DFT results

Q: What does HSE give for Pb2WO5 (space group #12)?
A: The computed energy gap is 4.0 eV.
Experiment gives Pb2WO5 (C2/m) a band gap of 3.9 eV (powder, UV/Vis reflectance absorption edge).

Task: estimate the r²SCAN result for Rb2Pu3O8(SeO3)2 (space group #2).
Answer: computed energy gap 1.1 eV

Q: What does HSE give for Sn2SbO6 (space group #136)?
A: The computed energy gap is 0.0 eV.

Task: estimate the HSE result for Na2Pd3O4 (space group #71).
Answer: computed energy gap 2.0 eV

Task: estimate the HSE result for C18H18Eu2N2O22 (space group #2).
Answer: computed energy gap 2.8 eV

Task: estimate the HSE result for Rb2U2VSe6 (space group C2/m).
Answer: computed energy gap 1.7 eV

Task: estimate the HSE result for NiTeS (space group #156).
Answer: computed energy gap 0.0 eV

Task: estimate the HSE result for BaCu3F9 (space group Amm2).
Answer: computed energy gap 1.1 eV

Task: estimate the HSE result for Rb2HgSnTe4 (space group #121).
Answer: computed energy gap 1.2 eV

Task: estimate the HSE result for Sc4SeBr6 (space group Pbam).
Answer: computed energy gap 0.0 eV

Task: estimate the HSE result for Ca3YRhO6 (space group #167).
Answer: computed energy gap 4.1 eV

Q: What does HSE give for Rb4Mg3Br10 (space group #139)?
A: The computed energy gap is 4.3 eV.

Q: What does r2SCAN+rVV10 give for NpPuTe6 (space group #38)?
A: The computed energy gap is 0.0 eV.

Q: What does HSE give for CuHPO4 (cupric hydrogen phosphate) (space group #148)?
A: The computed energy gap is 4.2 eV.

Task: estimate the r²SCAN result for ZrNi9Sb2 (space group #123).
Answer: computed energy gap 0.0 eV

Task: estimate the HSE result for Ba3PdAs4 (space group #71).
Answer: computed energy gap 0.2 eV

Q: What does HSE give for Li2Ni3SbO8 (space group #148)?
A: The computed energy gap is 2.3 eV.

Task: estimate the HSE result for Ga2BiP (space group I-42d).
Answer: computed energy gap 0.6 eV

Q: What does GW (G0W0 from r2SCAN) give for Pb3SnTe4 (space group #123)?
A: The computed energy gap is 0.7 eV.

Q: What does HSE give for Na3LiTcO5 (space group #2)?
A: The computed energy gap is 1.9 eV.

Task: estimate the HSE result for FrZnBr3 (space group #12).
Answer: computed energy gap 4.8 eV

Task: estimate the HSE result for AgGa2Se4 (space group #82).
Answer: computed energy gap 0.0 eV

Q: What does r²SCAN give for Sr3Al2TaO9 (space group P-3m1)?
A: The computed energy gap is 0.0 eV.

Task: estimate the r²SCAN result for La2Rh4Sn3Bi (space group #115).
Answer: computed energy gap 0.0 eV